Simulation summary

In2SnTeO8 [Cmmm, orthorhombic] (at 4 GPa) was studied in DFT-HSE06, where its average volume per atom equals 12.1 Å^3/atom. CsK2Rb2F5 [C2/m] was studied in r²SCAN+SOC, where its average volume per atom equals 21.9 Å^3/atom. ordered Ge0.125Si0.875 [P-4m2, tetragonal] (-4.5% uniaxial strain along [001]) was studied in DFT-PBEsol, where its average volume per atom equals 20.0 Å^3/atom. tetrafluorogermane [I-43m, cubic] was studied in vdW-DF3-opt1, where its average volume per atom equals 15.1 Å^3/atom. Measurements on it find a volume of 16.50 Å³/atom (diffraction). HfGeSi2O8 [Immm, orthorhombic] was studied in WC, where its average volume per atom equals 9.5 Å^3/atom. ordered Mg0.2Cd0.8Se0.4Te0.6 [R3m, rhombohedral] (at 6 GPa) was studied in DFT-r2SCAN, where its average volume per atom equals 29.0 Å^3/atom. Within WC, rock-salt SrO [Fm-3m] (+1.2% biaxial strain in the (110) plane) is found to have an average volume per atom of 17.1 Å^3/atom. In the lab, unstrained SrO (Fm-3m) shows a volume of 17.01 Å³/atom (diffraction). wurtzite beryllium monosulfide [P6_3mc, hexagonal] (at 3 GPa) was studied in AM05, where its average volume per atom equals 13.8 Å^3/atom. In3Cr2NiO6 [C2/m, monoclinic] was studied in PET-OMat-S (machine-learned potential) (remark: not the ground state), where its average volume per atom equals 13.2 Å^3/atom. Within DFT-PBEsol, LaCo2Ga2 [I4/mmm, tetragonal] is found to have an average volume per atom of 16.7 Å^3/atom. Within DFT-PBEsol, NbAgCo3Ni [R3m, rhombohedral] (+0.75% biaxial strain in the (0001) plane) is found to have an average volume per atom of 12.3 Å^3/atom. WMoN2 [Amm2] was studied in r²SCAN+D3(BJ)+SOC, where its average volume per atom equals 10.1 Å^3/atom. columbium [Im-3m, cubic] (-1% biaxial strain in the (001) plane) was studied in DFT-r2SCAN, where its average volume per atom equals 17.8 Å^3/atom. Experimentally, unstrained Nb (Im-3m) has a volume of 17.98 Å³/atom (diffraction). Within DFT-r2SCAN, CsRb2NbSe3Te [Cm] (+1% uniaxial strain along [010]) is found to have an average volume per atom of 40.2 Å^3/atom. SbOCl2Br [C2/m, monoclinic] was studied in r²SCAN+D3(BJ), where its average volume per atom equals 24.1 Å^3/atom. ordered Sr0.5Ca0.5W0.5Mo0.5O4 [I-4, tetragonal] was studied in DFT-PBEsol, where its average volume per atom equals 13.6 Å^3/atom. Within SOGGA, CuAgCoBr4 [I-4, tetragonal] is found to have an average volume per atom of 25.9 Å^3/atom. Within MS1, wurtzite H4NF (at 12 GPa) is found to have an average volume per atom of 7.3 Å^3/atom. As measured, H4NF (P63mc) at ambient pressure has a volume of 10.17 Å³/atom (diffraction). potassium hexafluorotantalate(V) [R-3, rhombohedral] was studied in DFT-PBEsol, where its average volume per atom equals 23.6 Å^3/atom. Au2Nb3 [I4/mmm, tetragonal] (at 3 GPa) was studied in DFT-r2SCAN, where its average volume per atom equals 17.6 Å^3/atom. Experiment gives Au2Nb3 (I4/mmm) at ambient pressure a volume of 17.34 Å³/atom (diffraction). Within M06-SX, Hf4P [Pm-3m, cubic] is found to have an average volume per atom of 22.3 Å^3/atom. half-Heusler ScPtSb [F-43m] (-3% biaxial strain in the (110) plane) was studied in PET-MAD-S 1.6 (machine-learned potential), where its average volume per atom equals 20.6 Å^3/atom. Within SevenNet-0 (machine-learned potential), Ga5Al2As4Sb3 [R3m] (-1% biaxial strain in the (10-10) plane) is found to have an average volume per atom of 26.0 Å^3/atom. La2TeSeO6F2 [P1, triclinic] was studied in DFT-r2SCAN, where its average volume per atom equals 19.1 Å^3/atom. Within DFT-PBEsol, Fr2K2OCl2 [I4/mmm, tetragonal] is found to have an average volume per atom of 33.3 Å^3/atom. Within SCAN+rVV10, MoNi2Al [P4/mmm, tetragonal] is found to have an average volume per atom of 12.1 Å^3/atom. Within DFT-r2SCAN, BAl2P3 [Immm] is found to have an average volume per atom of 14.1 Å^3/atom. Rb2NaInCl4 [P2/m] was studied in DFT-PBEsol, where its average volume per atom equals 30.8 Å^3/atom. Within MACE-MPA-0 (machine-learned potential), ScTaO4 [I41/a] is found to have an average volume per atom of 11.2 Å^3/atom. Within DFT-r2SCAN, LaYCu2In6 [Amm2, orthorhombic] is found to have an average volume per atom of 23.3 Å^3/atom. LaAgN [P4/nmm, tetragonal] was studied in PET-MAD-S 1.6 (machine-learned potential), where its average volume per atom equals 18.4 Å^3/atom. ordered Cd0.5Zn0.5S [Cm, monoclinic] was studied in DFT-r2SCAN, where its average volume per atom equals 22.3 Å^3/atom.